Q: What does r2SCAN+rVV10 give for tetragonal ordered Mg<sub>0.75</sub>Hg<sub>0.25</sub>Po in I-42m, tetragonal?
A: The K<sub>0</sub> is 34 GPa.

Q: What does r2SCAN meta-GGA give for rhombohedral MgZn<sub>4</sub>InAlO<sub>8</sub> in R3m, rhombohedral?
A: The K<sub>0</sub> is 160 GPa.

Task: estimate the GGA-PBEsol result for cubic Sc<sub>3</sub>CuO in Pm-3m, cubic.
Answer: K<sub>0</sub> 113 GPa

Q: What does r2SCAN meta-GGA give for monoclinic HfZrO in P2<sub>1</sub>/c, monoclinic?
A: The K<sub>0</sub> is 177 GPa.

Q: What does r2SCAN meta-GGA give for monoclinic Ni<sub>2</sub>Al<sub>2</sub>O<sub>7</sub> in C2/m, monoclinic?
A: The K<sub>0</sub> is 94 GPa.

Task: estimate the r2SCAN meta-GGA result for Sc4ZrP5 in P63/mmc.
Answer: K<sub>0</sub> 110 GPa

Q: What does r2SCAN meta-GGA give for tetragonal GeSi<sub>2</sub>O<sub>6</sub> in P4<sub>3</sub>2<sub>1</sub>2, tetragonal?
A: The K<sub>0</sub> is 18 GPa.

Q: What does r2SCAN+U give for Mg3WO6 in R3?
A: The K<sub>0</sub> is 156 GPa.

Task: estimate the r2SCAN+rVV10 result for Ti2P4O13S in P1.
Answer: K<sub>0</sub> 66 GPa

Task: estimate the r2SCAN meta-GGA result for rhombohedral GaS in R-3m, rhombohedral.
Answer: K<sub>0</sub> 25 GPa
As measured, GaS (P63/mmc) has a bulk modulus of 37 GPa.

Task: estimate the GGA-PBEsol result for hexagonal Zr<sub>2</sub>CN in P6<sub>3</sub>/mmc, hexagonal.
Answer: K<sub>0</sub> 252 GPa

Q: What does r2SCAN+rVV10 give for Al2Te5 in I4/m?
A: The K<sub>0</sub> is 23 GPa.

Task: estimate the r2SCAN meta-GGA result for cubic Cu<sub>9</sub>Zn<sub>2</sub>Si<sub>2</sub> in I-43m, cubic.
Answer: K<sub>0</sub> 152 GPa

Task: estimate the r2SCAN meta-GGA result for orthorhombic LiYAlB<sub>6</sub> in Pmma, orthorhombic.
Answer: K<sub>0</sub> 170 GPa

Q: What does r2SCAN meta-GGA give for Hf4Al3SiC7 in P3m1?
A: The K<sub>0</sub> is 213 GPa.

Q: What does r2SCAN+rVV10 give for tetragonal LiBaN in P4/nmm, tetragonal?
A: The K<sub>0</sub> is 43 GPa.

Q: What does r2SCAN+U give for Ruddlesden-Popper Ca<sub>2</sub>MnO<sub>4</sub> in I4<sub>1</sub>/acd, tetragonal?
A: The K<sub>0</sub> is 156 GPa.

Q: What does r2SCAN+rVV10 give for monoclinic Nb<sub>2</sub>MoO<sub>8</sub> in P2<sub>1</sub>, monoclinic?
A: The K<sub>0</sub> is 96 GPa.

Task: estimate the r2SCAN meta-GGA result for cubic Zr<sub>6</sub>AuIn in F4<sub>1</sub>32, cubic.
Answer: K<sub>0</sub> 112 GPa

Task: estimate the GGA-PBEsol result for La6YCd in Fm-3m.
Answer: K<sub>0</sub> 35 GPa

Q: What does r2SCAN+D4 give for rhombohedral AsP in R3m, rhombohedral?
A: The K<sub>0</sub> is 52 GPa.

Task: estimate the r2SCAN+rVV10 result for Ti(SeO3)2 in P21/c.
Answer: K<sub>0</sub> 30 GPa

Q: What does r2SCAN meta-GGA give for monoclinic Na<sub>4</sub>Ba<sub>3</sub>Ge<sub>2</sub>N<sub>6</sub> in C2/m, monoclinic?
A: The K<sub>0</sub> is 69 GPa.

Q: What does r2SCAN meta-GGA give for rhombohedral ScZrC<sub>2</sub> in R-3m, rhombohedral?
A: The K<sub>0</sub> is 190 GPa.

Q: What does r2SCAN meta-GGA give for YSc3Tc8 in P3m1?
A: The K<sub>0</sub> is 193 GPa.

Q: What does GGA-PBEsol give for tetragonal SmAuBi<sub>2</sub> in P4/nmm, tetragonal?
A: The K<sub>0</sub> is 71 GPa.

Q: What does r2SCAN meta-GGA give for tetragonal LaFeSi<sub>3</sub> in I4mm, tetragonal?
A: The K<sub>0</sub> is 116 GPa.

Q: What does r2SCAN+rVV10 give for tetragonal HgZnSn<sub>2</sub>P<sub>4</sub> in I-42m, tetragonal?
A: The K<sub>0</sub> is 73 GPa.

Q: What does r2SCAN meta-GGA give for rhombohedral GaAlSiO<sub>4</sub> in R3c, rhombohedral?
A: The K<sub>0</sub> is 28 GPa.

Q: What does r2SCAN meta-GGA give for monoclinic ordered Zr<sub>0.5</sub>Ti<sub>0.5</sub>O<sub>2</sub> in P2/c, monoclinic?
A: The K<sub>0</sub> is 202 GPa.
When Zr0.5Ti0.5O2 (columbite-type (alpha-PbO2), disordered cations, Pbcn) is measured, the bulk modulus is 144 GPa (ceramic, 300 K, high-pressure x-ray diffraction).

Task: estimate the r2SCAN meta-GGA result for SrLa2O4 in Pnma.
Answer: K<sub>0</sub> 86 GPa

Task: estimate the r2SCAN meta-GGA result for monoclinic YGaAlN<sub>3</sub> in Cc, monoclinic.
Answer: K<sub>0</sub> 171 GPa